Computed values

r2SCAN meta-GGA predicts that Mg₅CuO₆ (magnesium copper oxide) [Cmmm] (at 5 GPa) has a magnetic moment of 0.1 μB per atom.
DFT (PBE) gives Mn2CoPdGe2 [P-6m2] (on the lattice of Mn2CoNiGe2) a calculated band gap of 0.0 eV.
PBE+D3(BJ) predicts that ZrSnS₄ (zirconium tin sulfide) [P3m1] has a lattice constant a of 3.648 Å, a unit cell dimension c of 23.17 Å, a ρ_calc of 4.206 g/cm^3, an average distance from each atom to its closest neighbor of 2.566 Å, a distance from tin to the closest atom in its first coordination shell of 2.574 Å and a maximum first-shell bond length around tin of 2.576 Å.
PBE+D3(BJ) predicts that WS₃ (tungsten sulfide) [P-42₁m] (at 0.5 GPa) has a mean atomic volume of 29 A^3/atom.
DFT-LDA gives ZnSiN2 [R3m] a lowest zone-center optical phonon frequency (negative if imaginary) of 167.8 cm-1.
Measurements on unstrained NaO (P-62m) find a volume of 12.48 Å³/atom (diffraction). PET-MAD-S 1.6+D3(BJ) (machine-learned potential) gives NaO [Immm] (-1.2% biaxial strain in the (010) plane) a mean atomic volume of 12 A^3/atom.
When Au5Sn (R32) is measured, a = 5.092, c = 14.333 Å (diffraction) and the density is 17.08 g/cm³ (ζ', hcp). r2SCAN meta-GGA gives the Au-Sn compound Au₅Sn [R32] a lattice constant a of 5.149 Å, a unit cell dimension c of 14.44 Å, a ρ_calc of 16.58 g/cm^3, an average distance from each atom to its closest neighbor of 2.933 Å, a distance from gold to the closest atom in its first coordination shell of 2.927 Å and a maximum first-shell bond length around gold of 2.996 Å.
HSE06 hybrid DFT predicts that Y2InVO7 [Cm] has a calculated direct gap Eg,dir of 4.757 eV.
GFN1-xTB (tight binding) gives Sn₄GeSi₇ [Cm] (+2% uniaxial strain along [010]) a mean atomic volume of 25 A^3/atom.
r2SCAN meta-GGA predicts that HfZr3O8 [P-4m2] (+1.6% uniaxial strain along [110]) has a lattice constant a of 3.614 Å, a unit cell dimension c of 10.41 Å, a ρ_calc of 7.089 g/cm^3, an average distance from each atom to its closest neighbor of 2.076 Å, a distance from zirconium to the closest atom in its first coordination shell of 2.079 Å and a maximum first-shell bond length around zirconium of 2.079 Å.
LAK predicts that LaAs (lanthanum arsenide) [P6₃/mmc] (started as wurtzite) has a calculated band gap of 0.6 eV.
DFT (PBE) predicts that SnSi₃ (tin silicide) [R3m] (on the lattice of GeSi3) has an elastic stiffness c44 of 39.84 GPa.
SevenNet-l3i5 (machine-learned potential) gives Cr₃Si (chromium silicide) [Fm-3m] (remark: without LO-TO splitting) an ω_max(Γ) of 344 cm-1.
r2SCAN meta-GGA predicts that an isolated sheet of SnSiSSe₃ has a calculated band gap of 0.3 eV.
r2SCAN meta-GGA gives InScAlN3 [P3m1] a directionally averaged hole effective mass (harmonic mean) of 0.632 m0.
DFT (PBEsol) predicts that Pt2ZnSn [F-43m] (at 8 GPa) has a lowest zone-center optical phonon frequency (negative if imaginary) of 109.8 cm-1.